Calculated properties

compound  symmetry  system  theory  result  experiment
hafnium ditelluride  P-3m1, No. 164  -  PBE+D3(BJ)  crystal density 8.406 g/cm^3; avg. NN distance r<sub>NN</sub> 2.870 Å; unit cell dimension a 3.883 Å; lattice parameter c 6.561 Å; ⟨d⟩ from the Te site to its 3 NNs 2.870 Å  a = 3.951, c = 6.658 Å
zinc-blende GaN  F-43m  +2.4% biaxial strain in the (001) plane  GGA-PBEsol  crystal density 5.995 g/cm^3; avg. NN distance r<sub>NN</sub> 1.961 Å; shortest center-to-vertex distance in the Ga coordination polyhedron 1.961 Å; longest Ga–neighbour distance in the first coordination sphere 1.961 Å; lattice strain Δd/d<sub>0</sub> of the (001) planes -2.686 %  unstrained GaN (zincblende, F-43m): density 6.095 g/cm³
ordered PbS<sub>0.5</sub>Se<sub>0.5</sub>  Imma, No. 74  -  GGA-PBEsol  crystal density 8.056 g/cm^3; avg. NN distance r<sub>NN</sub> 2.983 Å; unit cell dimension a 8.492 Å; b-axis length 12.01 Å; lattice parameter c 8.493 Å  -
sodium magnesium fluoride  Pm-3m, No. 221  -  GGA-PBE  crystal density 2.822 g/cm^3; avg. NN distance r<sub>NN</sub> 2.136 Å; unit cell dimension a 3.944 Å; ⟨d⟩ from the Na site to its 12 NNs 2.789 Å  a = 3.96 Å (cubic perovskite, above 900 C); NaMgF3 (neighborite, Pnma): density 3.058 g/cm³ (X-ray density)
ordered AlP<sub>0.5</sub>As<sub>0.5</sub>  R3m, No. 160  -  GGA-PBEsol  crystal density 3.064 g/cm^3; avg. NN distance r<sub>NN</sub> 2.393 Å; unit cell dimension a 3.942 Å; lattice parameter c 19.32 Å; ⟨d⟩ from the Al site to its 4 NNs 2.414 Å  -
rock-salt YbS  Fm-3m  -  GGA-PBE  crystal density 7.548 g/cm^3  density 7.38 g/cm³
ordered Ga<sub>0.5</sub>Al<sub>0.5</sub>P  R3m, No. 160  -  GGA-PBE  crystal density 3.154 g/cm^3; avg. NN distance r<sub>NN</sub> 2.383 Å; unit cell dimension a 3.895 Å; lattice parameter c 19.07 Å; ⟨d⟩ from the P site to its 4 NNs 2.385 Å  -
InB<sub>2</sub>N<sub>3</sub>  P6<sub>3</sub>/mcm, No. 193  -  rev-vdW-DF2  crystal density 4.053 g/cm^3; avg. NN distance r<sub>NN</sub> 1.566 Å; unit cell dimension a 4.895 Å; lattice parameter c 7.046 Å; ⟨d⟩ from the In site to its 3 NNs 2.031 Å  -
GaAl<sub>2</sub>As<sub>3</sub>  P3m1, No. 156  -  GGA-PBEsol  crystal density 4.221 g/cm^3; avg. NN distance r<sub>NN</sub> 2.456 Å; unit cell dimension a 4.015 Å; lattice parameter c 9.818 Å; ⟨d⟩ from the As site to its 4 NNs 2.457 Å  -
In<sub>2</sub>GaSbAs<sub>2</sub>  Imm2, No. 44  -  GGA-PBE  crystal density 5.329 g/cm^3; avg. NN distance r<sub>NN</sub> 2.590 Å; unit cell dimension a 4.382 Å; b-axis length 13.07 Å; lattice parameter c 6.211 Å; ⟨d⟩ from the Sb site to its 4 NNs 2.771 Å  -
MoSSe  P-3m1, No. 164  -  PBE+D3(BJ)  crystal density 6.205 g/cm^3; avg. NN distance r<sub>NN</sub> 2.444 Å; unit cell dimension a 3.212 Å; lattice parameter c 24.81 Å  -
Ti<sub>2</sub>CSi  Pmmn, No. 59  -  GGA-PBE  crystal density 4.236 g/cm^3; avg. NN distance r<sub>NN</sub> 2.189 Å; unit cell dimension a 2.996 Å; b-axis length 4.824 Å; lattice parameter c 7.368 Å; d<sub>avg</sub> (Ti site to first-shell neighbours) 2.312 Å  -
Ru<sub>3</sub>PtNi<sub>8</sub>  C2/m, No. 12  -  GGA-PBEsol  crystal density 11.55 g/cm^3; avg. NN distance r<sub>NN</sub> 2.504 Å; unit cell dimension a 8.742 Å; b-axis length 5.125 Å; lattice parameter c 6.211 Å; angle between the a and c axes of the conventional cell 91.05 °  -
LiNb<sub>2</sub>O<sub>5</sub>  Cmcm, No. 63  -  DFT-LDA  crystal density 4.685 g/cm^3; avg. NN distance r<sub>NN</sub> 1.901 Å; unit cell dimension a 3.858 Å; b-axis length 9.774 Å; lattice parameter c 10.26 Å; d<sub>avg</sub> (Nb site to first-shell neighbours) 1.839 Å  -
HfAg3C  Pm-3m  -  DFT-LDA  crystal density 11.11 g/cm^3; avg. NN distance r<sub>NN</sub> 2.302 Å; unit cell dimension a 4.252 Å; ⟨d⟩ from the Hf site to its 12 NNs 3.006 Å  -
Pb2HfSnO6  Pmm2  -  GGA-PBE  crystal density 9.274 g/cm^3; avg. NN distance r<sub>NN</sub> 2.150 Å; unit cell dimension a 4.152 Å; b-axis length 8.250 Å; lattice parameter c 4.222 Å; ⟨d⟩ from the Hf site to its 5 NNs 2.073 Å  -